Computed values

- Hf<sub>3</sub>ZrCN<sub>3</sub> (space group Cm): GGA-PBE computed band gap 0.0 eV
- Mg<sub>3</sub>H<sub>4</sub>O<sub>5</sub> (space group P-3m1), neutral V<sub>O</sub> (site 2 of 3), 48-atom cell: PBE+D3(BJ) computed widest gap near the Fermi level 4.492 eV, computed gap between filled and empty levels 4.492 eV
- rocksalt PbS (110) surface, 8.5 Å film: WC (remark: doubtful: it includes the strain energy of another functional's geometry) surface energy 0.5 J/m2
- NiSe (space group P4/nmm), sheet, 4 layers: PBE+D3(BJ) computed band gap 0.0 eV
- CuAu-I AlGaAs<sub>2</sub>: WC (remark: doubtful: it includes the strain energy of another functional's geometry) energy of mixing from AlAs and GaAs in the F-43m structure 4.068 meV/atom
- Nb-Ru-Al compound NbRu<sub>2</sub>Al (space group P4/mmm), (110) slab, 8.8 Å film: GGA-PBE work function 4.5 eV
- Ti<sub>3</sub>InN<sub>4</sub> (titanium indium nitride) (space group Pm-3m), C<sub>N</sub> (next to 6 Ti), 1 in 16: GGA-PBE density of states within about 0.4 eV of the Fermi level 0.436 states/eV per atom
- beta-TeO<sub>2</sub>, atomically thin sheet, 1 layer: SevenNet-0+D3(BJ) (machine-learned potential) formation energy -1.0 eV/atom
- WMoTe4 (space group Pmmn), sheet, 4 layers: rVV10 cleavage energy 0.5 J/m2
- GaAlP<sub>2</sub> (gallium aluminum phosphide) (space group R3m), neutral V<sub>P</sub> (next to 1 Al and 3 Ga), under +4.5% of biaxial strain in the (0001) plane ({111} on the underlying cubic axes), 28-atom cell: GGA-PBEsol (remark: doubtful) net spin moment of the cell 0.175 μB, largest spin moment on one atom 0.013 μB
- kawazulite (Bi<sub>2</sub>Te<sub>2</sub>Se), atomically thin sheet, 1 layer: vdW-DF2 mean electron effective mass 0.10 m_e
- Ga<sub>3</sub>As<sub>2</sub>Sb (010) surface (space group Imm2), 18.5 Å film: revTPSS electron affinity 4.0 eV
- Ge<sub>2</sub>As<sub>2</sub>Te<sub>5</sub> (space group P-3m1): rev-vdW-DF2 lattice constant a 4.145 Å, lattice constant c 16.71 Å; vs experimental value: a = 4.084, c = 17.01 Å (trigonal)
- YGaO<sub>3</sub> (yttrium gallium oxide) (space group R-3c): GGA-PBEsol volume 11 Å³/atom
- rocksalt SrTe (110) surface (space group Fm-3m), 11.9 Å film: GGA-PBE ionization energy 4.0 eV
- gamma-TaNO: HSE06@PBE computed band gap 3.5 eV; vs experimental value: band gap = 2.03 eV (powder, optical)
- CdHgSTe (space group P3m1): LDA (remark: doubtful) elastic constant C44 11.81 GPa, Poisson's ratio (Hill average) 0.384, longitudinal speed of sound in a polycrystal 3.229 km/s, transverse speed of sound in a polycrystal 1.403 km/s, elastic Debye temperature 154.6 K
- TiZr2N3 (space group P-3m1), neutral Zr vacancy, 24-atom cell: GGA-PBE density of states within about 0.4 eV of the Fermi level 0.336 states/eV per atom
- In<sub>2</sub>GaAlAs<sub>4</sub> (indium gallium aluminum arsenide) (space group Cm), (010) slab, 10.4 Å film: GGA-PBE ionization energy 5.0 eV
- TaMoS<sub>2</sub>Se<sub>2</sub> (space group P-6m2), neutral Cu<sub>i</sub>, 24-atom cell: PBE+D3(BJ) density of states within about 0.4 eV of the Fermi level 0.268 states/eV per atom
- zircon-type ScPO<sub>4</sub> (110) surface, 9.3 Å film: r2SCAN+rVV10 ionization energy 8.2 eV
- Al<sub>4</sub>PAs<sub>2</sub>Sb (space group Cmmm): r²SCAN volume 19 Å³/atom
- Mo<sub>2</sub>SSe<sub>2</sub>Te (space group P3m1), P<sub>Se</sub> (site 1 of 2), 1 in 8: PET-OMat-S (machine-learned potential) (remark: doubtful: it includes the strain energy of another functional's geometry) substitution energy 1.1 eV
- 1T-TiTe2 (space group P-3m1): PW91 density of states within about 0.2 eV of the Fermi level 0.473 states/eV per atom, mean Fermi velocity 4.561 10⁵ m/s
- K4BePAs (space group R3m): LDA (remark: doubtful: it includes the strain energy of another functional's geometry) formation energy -0.4 eV/atom
- In7Mo (space group Im-3m): PET-OMat-S (machine-learned potential) (remark: not the ground state) elastic constant C11 43.22 GPa, elastic constant C12 46.98 GPa, elastic constant C44 14.85 GPa, highest zone-centre vibration of the computed cell 142.2 cm⁻¹
- Ag2Cu2Al (space group R3m), (11-20) surface, 7.0 Å film: EAM (force field) surface energy 1.3 J/m2
- KAuCl4 (space group P21/c): GGA-PBEsol computed widest gap near the Fermi level 2.436 eV, computed gap between filled and empty levels 1.420 eV
- Bi-Pd compound BiPd (space group P6<sub>3</sub>/mmc), (10-10) slab, 11.1 Å film: GGA-PBE (remark: doubtful: it includes the strain energy of another functional's geometry) surface energy 0.6 J/m2
- Ga<sub>4</sub>AlP<sub>4</sub>As (100) surface (space group Imm2), 7.8 Å film: GGA-PBEsol mean distance to the nearest neighbour 2.343 Å, distance between the film's outermost nuclei 6.462 Å, shortest distance between two atoms 2.317 Å
- Cs<sub>3</sub>P<sub>2</sub>Cl<sub>9</sub> (space group P-3m1), neutral V<sub>P</sub>, 28-atom cell: HSE (remark: doubtful) net spin moment of the cell 1 μB
- CaMgZn<sub>2</sub>Sn<sub>2</sub>Se<sub>8</sub> (space group C2): GGA-PBEsol density 4.538 g/cm³, mean distance to the nearest neighbour 2.509 Å, lattice constant a 8.265 Å, lattice constant b 10.80 Å, lattice constant c 8.728 Å, β of the conventional cell 90.23 °